DFT results

AgAlSiSe4 (I-4, no. 82) / HSE / theoretical band gap 3.15 eV
GeO (P212121, no. 19) / HSE / theoretical band gap 1.67 eV
CaIn2Se4 (Cccm) / G0W0 with spin-orbit coupling / theoretical band gap 2.79 eV
Hf2ZrN4 (C2/m, no. 12) / HSE / theoretical band gap 1.83 eV
C3P4 (P-43m) / r2SCAN+rVV10 / theoretical band gap 0.00 eV
Cd3SiO5 (P4/nmm, no. 129) / DD-RSH-CAM with spin-orbit coupling / theoretical band gap 3.72 eV
wurtzite GaN (P63mc, no. 186) / an optimally tuned hybrid with spin-orbit coupling / theoretical band gap 3.48 eV [experimental value: band gap 3.36 eV (300 K, direct)]
CsOs2O6 (Fd-3m) / r2SCAN+rVV10 / theoretical band gap 0.00 eV [experimental value: band gap 0 eV (β-pyrochlore, a metal, no gap)]
CdAu2GeTe2Se2 (C2, no. 5) / HSE / theoretical band gap 1.76 eV
ScZr3 (P63/mmc, no. 194) / r²SCAN / theoretical band gap 0.00 eV
Sr2Sb2O7 weberite / G0W0 with spin-orbit coupling / theoretical band gap 4.05 eV [experimental value: band gap 4.0 eV (weberite)]
SnIrSe (P21/c, no. 14) / HSE / theoretical band gap 0.76 eV
Ca3ZnZr4(AsO4)8 (I-42m, no. 121) / B3LYP / theoretical band gap 5.83 eV
CuMgInTe3 (C2221) / an optimally tuned hybrid with spin-orbit coupling / theoretical band gap 1.65 eV
BiScSe3 (P21/m, no. 11) / HSE / theoretical band gap 1.53 eV
RbScSnO4 (Pm, no. 6) / HSE / theoretical band gap 4.48 eV
La8MgGa7O24 (P-1, no. 2) / HSE / theoretical band gap 0.00 eV
DyIrGe (Pnma, no. 62) / r²SCAN (remark: 4f levels left out) / theoretical band gap 0.00 eV
LaNbO4 (I41/a, no. 88) / HSE / theoretical band gap 5.88 eV [experimental value: LaNbO4 (monoclinic fergusonite, C2/c): band gap 4.35 eV (powder, UV-vis diffuse reflectance)]
ordered Cd0.0625Zn0.9375BeTe2 (I-4m2, no. 119) / HSEsol / theoretical band gap 2.40 eV
SrMgHf7O16 (P1, no. 1), no spin / PBE0 / theoretical band gap 6.33 eV
Ca2Ti3O8 (C2/m) / r2SCAN+rVV10 / theoretical band gap 3.24 eV
MgCd24Be7Se32 (P-43m, no. 215) / HSE / theoretical band gap 2.10 eV
HeHf16 (P3m1, no. 156), no spin / r²SCAN / theoretical band gap 0.00 eV